GGA-PBEsol predicts that a (100) slab of Ni$_2$GeSi (Pmn2$_1$, orthorhombic) (10.1 Å film) has a theoretical energy gap of 0.00 eV.
GGA-PBE predicts that 1T-palladium diselenide (P$\bar{3}$m1, trigonal) has a theoretical energy gap of 0.00 eV. In experiments on PdSe2 (layered pentagonal, Pbca), the band gap is 0.5 eV (optical transmission and reflection).